Comparing methods with experiment: lattice constant c

SrPd5 (P6/mmm)
- expt.: 4.416 Å (diffraction)
- expt.: 4.42 Å (quoted from Pearson's handbooks)
- calculated, DFT (PBEsol): 4.358 Å
- calculated, DFT-LDA: 4.317 Å
- calculated, r2SCAN meta-GGA: 4.388 Å

4Hc-TaSe2 (P63mc)
- expt.: 25.532 Å (4Hc)
- calculated, PBE+D3(BJ): 24.79 Å
- calculated, rev-vdW-DF2: 25.56 Å
- calculated, r²SCAN+D3(BJ): 25.68 Å

MnCoGe (P63/mmc)
- expt.: 5.284 Å (neutron diffraction)
- expt.: 5.316 Å (hexagonal Ni2In-type, X-ray diffraction)
- calculated, DFT (PBEsol): 5.022 Å

anti-CdCl2-type Y2C
- expt.: 17.964 Å (diffraction)
- expt.: 17.96 Å (CdCl2 type, rhombohedral)
- expt.: 17.965 Å
- calculated, r2SCAN meta-GGA: 18.39 Å
- calculated, DFT (PBE): 18.38 Å
- calculated, HSE06 hybrid DFT: 18.34 Å

KNa2 (P63/mmc)
- expt.: 12.27 Å (MgZn2 type (C14))
- expt.: 12.29 Å (C14)
- expt.: 12.3 Å (MgZn2 type (C14))
- calculated, DFT (PBEsol): 12.04 Å
- calculated, r2SCAN meta-GGA: 12.3 Å

LaGaBi2 (P6/mmm)
- expt.: 4.394 Å (295 K, diffraction)
- calculated, r2SCAN meta-GGA: 4.388 Å

KCrS2 (R-3m)
- expt.: 21.16 Å (F5_1)
- expt.: 21.2 Å (F5_1 type)
- expt.: 21.15 Å (F5_1)
- calculated, r2SCAN meta-GGA: 21.25 Å
- calculated, DFT (PBE): 21.25 Å
- calculated, DFT (PBEsol): 20.85 Å

Sr2CuO2Cl2 (I4/mmm)
- expt.: 15.613 Å (K2NiF4-type body-centred tetragonal, 300 K, neutron diffraction)
- calculated, DFT-LDA: 15.25 Å
- calculated, HSE06 hybrid DFT: 15.99 Å
- calculated, DFT (PBEsol): 15.59 Å

defect chalcopyrite CdAl2Te4
- expt.: 12.21 Å (powder)
- calculated, DFT (PBEsol): 11.78 Å
- calculated, DFT-LDA: 11.73 Å
- calculated, DFT (PBE): 11.95 Å

C14 MgIr2
- expt.: 8.385 Å (diffraction)
- calculated, r2SCAN meta-GGA: 8.396 Å

D024 ZrPd3 (P63/mmc)
- expt.: 9.232 Å (D0_24)
- calculated, DFT (PBEsol): 9.197 Å
- calculated, DFT (PBE): 9.343 Å
- calculated, r2SCAN meta-GGA: 9.282 Å

Na2H6SnO6 (R-3)
- expt.: 14.2 Å (Na2Sn(OH)6 type)
- expt.: 14.13 Å (hexagonal, single crystal)
- expt.: 14.191 Å (single crystal, single-crystal X-ray diffraction)
- expt.: 14.188 Å
- calculated, PBE+D3(BJ): 14.01 Å

Ba2NH (R-3m)
- expt.: 20.493 Å (293 K, diffraction)
- calculated, DFT (PBEsol): 20.44 Å

Nb5Se4 (I4/m)
- expt.: 3.447 Å (Ti5Te4 type, single crystal, single-crystal X-ray diffraction)
- expt.: 3.452 Å (298 K, powder X-ray diffraction)
- expt.: 3.453 Å (Ti5Te4 type)
- calculated, DFT (PBEsol): 3.399 Å
- calculated, r2SCAN meta-GGA: 3.451 Å

hexagonal Mn5Ge3
- expt.: 5.033 Å (295 K, powder XRD)
- calculated, DFT (PBEsol): 4.883 Å

RbSc(SeO3)2 (P63mc)
- expt.: 12.233 Å (298 K, diffraction)
- calculated, r2SCAN meta-GGA: 12.26 Å
- calculated, PBE0: 12.67 Å
- calculated, DFT (PBEsol): 12.13 Å